formula	symmetry	system	method	average volume per atom [Å³/atom]	expt.
ordered Mg₀.₅Zn₀.₅O	Cmmm, No. 65	-	PBEsol+D3(BJ)+U	11.8	-
wurtzite GaN	P6₃mc, No. 186	+2% biaxial strain in the (10-10) plane	WC	11.8	unstrained GaN (P63mc): volume = 11.52 Å³/atom (diffraction)
SnMoScN	P3̄m1, No. 164	-	r2SCAN-L	16.0	-
PdKO₆Br	P312, No. 149	-	r2SCAN+D3(BJ)-ATM	14.3	-
Al₃In₃Sb₂As₄	P3m1, No. 156	at 1 GPa	PBEsol	27.1	-
Ti₄AsSiN₂	P6̄m2, No. 187	-	r2SCAN+SOC	12.6	-
Pb₅S₂Se₂Te	R3m, No. 160	-2% uniaxial strain along [0001]	MACE-MPA-0 (machine-learned potential)	29.8	-
VInO₄-V	-	-	r2SCAN	11.0	VInO4 (Cmcm): volume = 13.53 Å³/atom (diffraction)
B2NP	Pmn21	-	r2SCAN	8.7	-
PtHfS₄	P3̄m1, No. 164	-	rev-vdW-DF2	20.6	-
TeOCl₂	Pca2₁, No. 29	-	SevenNet-0+D3(BJ) (machine-learned potential)	22.6	-
Al₄InP₄As	R3m, No. 160	-	r2SCAN	22.0	-